At the HSE level, La2Ir2Pt4Zn (C2/m) shows a calculated band gap E<sub>g</sub> of 0.00 eV.

At the GGA-PBEsol level, a neutral Fe vacancy (6-fold site) in Y3Fe8Ni (R-3m) (36-atom cell) shows a density of states within about 0.4 eV of the Fermi energy of 1.078 states/eV per atom, an electron spin polarization in an energy window around E<sub>F</sub> of -28.33 %, a total spin moment per cell of 45.09 μB and a largest local magnetic moment (spin contribution) of 2.289 μB.

At the mBEEF level, Bi<sub>Ta</sub> in 2H-TaS<sub>2</sub> (doped with 25% bismuth) shows a density of states within about 0.4 eV of the Fermi energy of 0.633 states/eV per atom.

At the GGA-PBEsol level, Nb<sub>2</sub>ZrN<sub>3</sub> (R32) shows a density of states within about 0.4 eV of the Fermi energy of 0.333 states/eV per atom.

According to GGA-PBEsol, Sr<sub>Ba</sub> (next to 2 Pt and 1 S) in Pt<sub>3</sub>Ba<sub>8</sub>S (R-3m) (doped with 3.12% strontium) has a density of states within about 0.4 eV of the Fermi energy of 0.722 states/eV per atom.

According to HSE, substitutional vanadium on the Ge site in thortveitite-type Sc<sub>2</sub>Ge<sub>2</sub>O<sub>7</sub> (C2/m) (doped with 25% vanadium) has a calculated largest eigenvalue gap in the neighborhood of the Fermi level of 2.889 eV, a calculated E<sub>LUMO</sub> − E<sub>HOMO</sub> of 2.889 eV, a total spin moment per cell of 1 μB and a largest local magnetic moment (spin contribution) of 0.798 μB.

According to r²SCAN, V<sub>Ta</sub><sup>0</sup> (next to 8 Mo and 6 Ta) in Mo<sub>5</sub>Ta<sub>3</sub> (I4mm) (periodic cell with 32 atoms) has a density of states within about 0.4 eV of the Fermi energy of 0.606 states/eV per atom.

According to GGA-PBEsol, Sm substituting for Gd (9-fold site) in Gd2SiO5 (P21/c) (1 in 8) has a total spin moment per cell of 54 μB and a largest local magnetic moment (spin contribution) of 6.804 μB.

At the r²SCAN level, the (110) surface plane of monoclinic NbAlO<sub>4</sub> (10.7 Å thick film) shows an E<sub>surf</sub> of 0.99 J/m^2.

At the r²SCAN level, Pd substituting for Ir (site 1 of 2) in Ti6Ir7Al16 (Fm-3m) (1 in 7) shows a density of states within about 0.4 eV of the Fermi energy of 0.432 states/eV per atom.

At the r²SCAN level, SnBe<sub>2</sub>GeP<sub>4</sub> (I-4) shows a calculated largest eigenvalue gap in the neighborhood of the Fermi level of 1.190 eV and a calculated E<sub>LUMO</sub> − E<sub>HOMO</sub> of 1.190 eV.

According to r²SCAN-L, HMgOF (Pmn21) has an electron effective mass m* of 0.48 m0.

According to TM, Ga<sub>3</sub>NiRuCo (I4/mmm) has a density of states within about 0.4 eV of the Fermi energy of 0.344 states/eV per atom.

At the HISS level, the (001) surface of VW2Si6 (C222) (19.3 Å film) (remark: doubtful: it includes the strain energy of another functional's geometry) shows an E<sub>surf</sub> of 2.47 J/m^2.

At the r²SCAN+SOC level, the (110) surface plane of AlAu<sub>2</sub>Pd<sub>2</sub> (I4/mmm) (8.2 Å thick film) shows a WF of 4.90 eV.

According to DFT-LDA, PbBi2Te2Se2 (P2/m) (remark: doubtful: it includes the strain energy of another functional's geometry) has an alloy formation enthalpy from the R-3m parent compounds PbBi<sub>2</sub>Te<sub>4</sub> and PbBi<sub>2</sub>Se<sub>4</sub> of 22.30 meV atom⁻¹.

At the SevenNet-l3i5 (machine-learned potential) level, Ni<sub>Pt</sub><sup>0</sup> in NiPt<sub>2</sub>Mg (P4/mmm) (32-atom simulation cell, with respect to the elemental phases) shows a defect formation energy of 0.83 eV.

At the GGA-PBEsol level, V<sub>Mg</sub><sup>0</sup> (next to 4 Pd) in Sn<sub>5</sub>Pd<sub>2</sub>Mg<sub>4</sub> (P2/m) (33-atom simulation cell, with respect to the elemental phases) shows a defect formation energy of 1.59 eV.

At the rVV10 level, a sheet of ScSe2 (P-1) (3 layers) (remark: doubtful) shows an electron effective mass m* of 0.96 m0.

At the WC level, Pd4GaAl3 (R3) shows a density of states within about 0.4 eV of the Fermi energy of 0.274 states/eV per atom.

According to GGA-PBEsol, the (010) surface of Y2Se3 (C2/c) (18.0 Å film) has an ionisation energy of 5.31 eV.

According to DFT-LDA, the (0001) surface plane of Sc<sub>3</sub>YMg<sub>3</sub> (P6<sub>3</sub>/m) (7.8 Å thick film) has a WF of 3.76 eV.

According to r²SCAN, CaLiSb (Pnma) has an a-axis lattice constant of 7.662 Å, a cell length b of 4.638 Å and a c lattice constant of 8.321 Å. Experiment gives CaLiSb (Pnma) a = 7.643, b = 4.632, c = 8.292 Å (on the paper's own axes).

At the rVV10 level, Si<sub>Al</sub> (next to 1 Al and 3 Te) in Al<sub>2</sub>GaTe<sub>3</sub> (C2/m) (sublattice concentration 1/12) shows a calculated largest eigenvalue gap in the neighborhood of the Fermi level of 0.864 eV and a calculated E<sub>LUMO</sub> − E<sub>HOMO</sub> of 0.000 eV.